Lattice constant c, by material and method

CePd2Ga2 (P4/nmm): experiment: 9.845 Å (polycrystal, 295 K, powder XRD) | calculated: GGA-PBEsol 10.44 Å
tetragonal LaSeF: experiment: 7.17 Å (powder XRD); 7.152 Å (X-ray diffraction); 7.132 Å (powder X-ray diffraction) | calculated: r²SCAN 7.163 Å; HSE06 7.195 Å
triple perovskite Ba3CoNb2O9: experiment: 7.085 Å (powder, 295 K, X-ray diffraction) | calculated: r²SCAN 7.081 Å; GGA-PBEsol 7.023 Å
BaMn2Bi2 (I4/mmm): experiment: 14.687 Å (ThCr2Si2-type tetragonal, 300 K, powder XRD) | calculated: GGA-PBEsol 14.15 Å; r²SCAN 14.75 Å